Computed values

Within SevenNet-l3i5 (machine-learned potential), ScBiMn2O6 in R3 is found to have a compression modulus of 117 GPa.

rutile SnO2 (-2.4% equibiaxial strain in (110)) was studied in LAK, where its total energy per atom referenced to zero strain equals 26.97 meV/atom and its mean in-plane stress σ∥ (positive = tensile) equals -14.86 GPa.

Li3PS4 in I-42m (+0.75% equibiaxial strain in (110)) was studied in HSE06@PBE, where its computed band gap equals 3.88 eV.

In the lab, PbTiO3 (tetragonal perovskite, P4mm) shows a bulk modulus of 82.4 GPa (Birch-Murnaghan fit, K0' assumed 4.0, X-ray diffraction compression). Within PBE, cubic PbTiO3 in Pm-3m is found to have a compression modulus of 173 GPa.

In the lab, Zr3N4 (cubic (c-Zr3N4), I-43d) shows a band gap of 1.6 eV. Within rev-vdW-DF2, Zr3N4 in I-43d is found to have a computed min. direct gap of 1.628 eV.

Within LDA, Rb2SnBr4Cl2 in I4/mmm is found to have an atomic volume of 29.1 A^3/atom.

Within PET-OMat-S (machine-learned potential), Ga2InSb2As in P3m1 is found to have a formation energy per atom of -0.13 eV per atom.

lacunar spinel AlMo4S8 in F-43m (+1.5% biaxial strain in (001), no Poisson relaxation) was studied in PBE, where its maximum local spin moment equals 0.000 μ_B.

Within PBEsol, CdHgSTe in R3m (+1.5% equibiaxial strain in (10-10)) is found to have an atomic volume of 29.8 A^3/atom.

TiAg2BaSe4 in I222 (-2% equibiaxial strain in (001)) was studied in PBEsol, where its longest Se–neighbour distance in the first coordination sphere equals 2.523 angstrom and its relative change in the (001) interplanar spacing equals 2.344 %.

SnNaP in P4/nmm was studied in PBEsol, where its N(E) within ~0.2 eV of EF equals 0.462 states/eV per atom, its elastic stiffness c11 equals 29.87 GPa, its elastic stiffness c12 equals 32.60 GPa, its elastic stiffness c13 equals 34.55 GPa, its elastic stiffness c33 equals 38.21 GPa and its elastic stiffness c44 equals 3.54 GPa.

Measurements on unstrained TiO2 (anatase, I41/amd) find a band gap of 3.2 eV. Within GW (G0W0@PBE), anatase TiO2 in I41/amd (uniaxially strained by +1% along [001]) is found to have a computed band gap of 3.71 eV.